Computed values

At the PBEsol level, CoHfGe2Si2 [C2] (at 5 GPa) shows a volume of 14 Å3/atom.
According to PBE, monoclinic Cr3Se4 [C2/m] (+0.8% uniaxial strain along [010]) has a volume of 20 Å3/atom.
At the PBE level, TiWRh2 [P4/mmm] (+1.6% biaxial strain in the (001) plane) shows a volume of 15 Å3/atom.
At the LDA level, SiIn [F-43m] shows a volume of 26 Å3/atom.
According to optB86b-vdW, Zr2NS [P4/mmm] has a volume of 15 Å3/atom.
In experiments on NbN (P63/mmc), the volume is 10.55 Å³/atom (diffraction). According to PBE, delta′-niobium(III) nitride has a volume of 11 Å3/atom.
At the optB88-vdW level, SnCdO2 [P4/nmm] (at 0.5 GPa) shows a volume of 17 Å3/atom.
At the MACE-MPA-0+D3(BJ) (machine-learned potential) level, ordered Ga0.8Al0.2N [I-4m2] shows a volume of 11 Å3/atom.
At the PBEsol level, VBi2AsO8 [I-4] shows a volume of 13 Å3/atom.
According to PBEsol, PdNi2GeSi2 [P4mm] (at 4 GPa) has a volume of 12 Å3/atom.
At the GFN1-xTB (tight binding) level, ReMo3Se8 [Pmm2] (remark: doubtful: it relaxed to a cell whose proportions differ from the given one's by over 8%) shows a volume of 20 Å3/atom.
According to MACE-MPA-0 (machine-learned potential), iron monosilicide [Fm-3m] (remark: not the ground state) has a volume of 13 Å3/atom.